At the r²SCAN+rVV10 level, Cs2 I2 S1 Tl2 (space group I4/mmm, #139) shows a mean atomic volume of 47.5 Å^3/atom.
Experimentally, ThC2 (C2/c) has a volume of 14.69 Å³/atom (diffraction). At the r²SCAN+rVV10 level, monoclinic thorium dicarbide shows a mean atomic volume of 15.5 Å^3/atom.